Calculations on divanadium trisulfide (P-1) (absolute temperature 300 K) with r2SCAN meta-GGA yield a third-order force as a percentage of the second-order force for classical thermal displacements of 18 and a 100 × τ_4ph⁻¹/τ_total⁻¹ for heat-carrying modes of 27.

Calculations on holes in HgZn2Se3 (Cc) with r2SCAN with spin–orbit coupling (remark: The undoped crystal's own electrons and holes change the coefficient by 10 μV/K or more up to 10¹⁸ per cm³ at 900 K, and the second set's often at heavier doping and lower temperature too. Those values hang on the gap, and on giving electrons and holes the same relaxation time. r2SCAN usually makes a gap too narrow. HSE06 gives these bands a gap of 1.32 eV) yield a maximum S²σ/τ at 300 K for abs(S) ≥ 100 μV/K of 6.5 ×10¹⁰ W/(m K² s) and a maximum S²σ/τ at 600 K for abs(S) ≥ 100 μV/K of 25 ×10¹⁰ W/(m K² s).

Calculations on L12 Ru3Nb with r2SCAN meta-GGA yield an αV/3 at 300 K of 8.3 ppm/K, an average linear CTE (300–1000 K) of 8.8 ppm/K, a direction-averaged linear thermal expansivity at 300 K from a full quasi-harmonic calculation of 8.8 ppm/K, an electronic contribution to the thermal expansion coefficient of 0.1 ppm/K, a mean Gruneisen coefficient γ(300 K) of 2.52 and an isochoric temperature derivative of pressure at 300 K of 7.1 MPa/K.

With r2SCAN meta-GGA, we obtain for TiLaKO4 (P4/nmm) a mean force-constant self-term for K of 54 N/m, a mean force-constant self-term for La of 197 N/m, a mean force-constant self-term for Ti of 439 N/m and a mean force-constant self-term for O of 172 N/m.

With r2SCAN meta-GGA, we obtain for MgCu2GeSe4 (I-42m) a largest longitudinal component of the piezoelectric stress tensor in any direction of 0.08 C m⁻², a max. longitudinal piezo coefficient d of 1.1 pC/N, a maximum shear piezoelectric charge constant of 2.0 pC/N, an absolute value of the hydrostatic piezoelectric charge coefficient of 0.0 pC/N, a largest longitudinal open-circuit electric field per unit uniaxial stress of 10.9 mV m/N and a maximum k_t² of 0.1 %.

Calculations on hole transport in BiTeO4 (C2) with HSE06 with spin–orbit coupling yield a Seebeck coefficient (1e+18 cm⁻³ doping, 900 K) of 759 μV/K, a Seebeck coefficient (1e+19 cm⁻³ doping, 900 K) of 560 μV/K, a Seebeck coefficient (1e+20 cm⁻³ doping, 900 K) of 363 μV/K and a Seebeck coefficient (1e+21 cm⁻³ doping, 900 K) of 170 μV/K.

With r2SCAN with spin–orbit coupling, we obtain for Cd2TeSe (P-4m2) (remark: The undoped crystal's own electrons and holes change the coefficient by 10 μV/K or more up to 10¹⁸ per cm³ at 900 K, and the second set's often at heavier doping and lower temperature too. Those values hang on the gap, and on giving electrons and holes the same relaxation time. r2SCAN usually makes a gap too narrow. HSE06 gives these bands a gap of 1.11 eV) an intrinsic Seebeck coefficient at 600 K with DOS scattering of -639 μV/K and an intrinsic Seebeck coefficient at 900 K with DOS scattering of -422 μV/K.

With r2SCAN meta-GGA, we obtain for Ru2CaBa3O9 (P63/mmc) a cell volume per atom of 14.7 Å^3/atom. In the lab, it shows a volume of 14.60 Å³/atom (diffraction).